Computed values

Crystal  Symmetry  Case  Method  Remark  Result  experiment
Mo4SSeTe6  Pm  -0.75% uniaxial deformation along [010]  rev-vdW-DF2  -  me* 0.54 m_e  -
4H-SiC  -  (0001) in-plane biaxial strain of -3%  PBE+D3  -  harmonic average of the effective mass of holes over crystal directions 0.759 m_e  unstrained SiC (4H, P63mc): hole mass 1 m_e (density-of-states)
Ru5Cu2Al7  P4/mmm  (001) in-plane biaxial strain of +2.4%  r²SCAN  -  strain component in the direction normal to (001) -1.656 %  -
Au2BiSn  P-6m2  -  PET-OMAD-S (machine-learned potential)  -  elastic stiffness constant C44 18.81 GPa; Poisson's ratio νH in the Hill approximation 0.391; polycrystalline longitudinal sound velocity 2.966 km s⁻¹; isotropic aggregate VS 1.256 km s⁻¹; elastic Debye temperature θD 146.8 K  -
perovskite-type Mn4C  -  with the lattice vectors of Mn4N  r²SCAN  -  theoretical band gap 0.0 eV  -
NaYOS  Pmm2  -  PBEsol  -  Hill-averaged shear modulus GH 7.20 GPa; Young's modulus (Voigt–Reuss–Hill average) 20.13 GPa; Poisson's ratio νH in the Hill approximation 0.398; polycrystalline longitudinal sound velocity 3.779 km s⁻¹; isotropic aggregate VS 1.558 km s⁻¹  -
wurtzite InN  P63mc  -  PBE  -  density 6.646 g/cm³; average distance from each atom to its closest neighbor 2.184 Å; lattice parameter a 3.583 Å; unit cell dimension c 5.791 Å; avg. NN distance at the N site (4 neighbors) 2.187 Å  density 6.89 g/cm³ (hexagonal), a = 3.545, c = 5.703 Å (wurtzite, 298 K)
In3Ga2PAs4  Imm2  applied [001]–[010] shear of +4.5%  HSE06  -  theoretical smallest valence-to-conduction band gap at the same k-point 0.463 eV  -
Sn2PbSi5  Cm  -  PBE  without LO-TO splitting  highest Γ-point phonon frequency 402 cm^-1  -
Cs2Ge2Cl3I3  P-4m2  -  PBEsol  -  harmonic average of the effective mass of holes over crystal directions 0.051 m_e  -
BaMgTe2O7  Ama2  -  HSE06@PBE  -  theoretical smallest valence-to-conduction band gap at the same k-point 3.825 eV  -
B2 CoSi  -  -  PBE  -  formation enthalpy -0.4 eV/atom  CoSi (P213): formation enthalpy -100.4 kJ/mol (298 K)
HfTiCl8  P2  -  PET-OMat-S+D3(BJ) (machine-learned potential)  -  bulk elastic modulus 12 GPa  -
CdSiCS  P3m1  -0.5% uniaxial strain along [0001]  SevenNet-0 (machine-learned potential)  -  energy difference ΔE with respect to the unstrained lattice 0.307 meV/atom; σ (uniaxial, tension positive) -1.232 GPa  -
YAl3N4  P-43m  -  PBEsol  -  harmonic average of the effective mass of holes over crystal directions 1.454 m_e  -
MnCoPd3Ni3  P-4m2  -  PBE  -  density 9.669 g/cm³; average distance from each atom to its closest neighbor 2.574 Å; lattice parameter a 3.728 Å; unit cell dimension c 7.526 Å; avg. NN distance at the Pd site (12 neighbors) 2.666 Å  -
AgInTe2  R-3m  -  PBEsol  -  formation enthalpy -0.2 eV/atom  AgInTe2 (I-42d): formation enthalpy -123 kJ/mol
D022 TaGa3  -  at p = 9 GPa  r²SCAN  -  near-Fermi-level density of states (DOS, window half-width ≈ 0.2 eV) 0.133 states/eV per atom  -
CaFeSi2O6  C2/c  -0.75% uniaxial deformation along [001]  PBEsol  -  volume 11 Å3/atom  unstrained CaFeSi2O6 (C2/c): volume 11.23 Å³/atom (100 K, diffraction)
Nb3MoRu5Co3  Pmm2  -  WC  -  near-Fermi-level density of states (DOS, window half-width ≈ 0.4 eV) 1.079 states/eV per atom  -
LiEuSb  Pnma  -  PBE+U  -  formation enthalpy -1.0 eV/atom  -
AgPd2AuIn2  P3m1  -  PBE  -  near-Fermi-level density of states (DOS, window half-width ≈ 0.2 eV) 0.374 states/eV per atom  -
Co4GeSi3  R3  -1% uniaxial strain along [11-20]  PBEsol  -  energy difference ΔE with respect to the unstrained lattice 1.083 meV/atom; σ (uniaxial, tension positive) -3.059 GPa  -
CoPtGe2  P21  -  PBEsol  -  formation enthalpy -0.2 eV/atom  -
C15 HfZn2  Fd-3m  -  PBEsol  -  formation enthalpy -0.2 eV/atom  -
WTaS3Te  P3m1  -  r²SCAN+rVV10  -  theoretical band gap 0.0 eV  -
Ti2SSe3  -  sheet  PBE  doubtful: it includes the strain energy of another functional's geometry  formation enthalpy -1.2 eV/atom  -
ZrTiN2  P4/mmm  +1% uniaxial deformation along [001]  PBEsol  -  min. optical phonon freq. at Γ (imag. as negative) 223.6 cm^-1  -
Sn8S3Se3Te2  Pm  -1.5% uniaxial deformation along [100]  rev-vdW-DF2  -  lattice parameter a 4.526 Å; lattice constant b 4.217 Å; unit cell dimension c 23.24 Å; density 5.757 g/cm³; average distance from each atom to its closest neighbor 2.750 Å; smallest first-neighbour distance of selenium 2.755 Å  -
GaAlAsSb  P3m1  +2% (0001) biaxial strain, out-of-plane dimension fixed  PBEsol  -  average distance from each atom to its closest neighbor 2.545 Å; smallest first-neighbour distance of aluminum 2.555 Å; maximum distance from Al to its first-shell neighbors 2.689 Å  -
Ba3ZrTi2O9  Pmm2  applied [100]–[010] shear of +2.25%  PBE  doubtful  harmonic average of the effective mass of holes over crystal directions 1.372 m_e  -
Ta2ReMoS8  Pmm2  -  PBE+D3(BJ)  -  volume 18 Å3/atom  -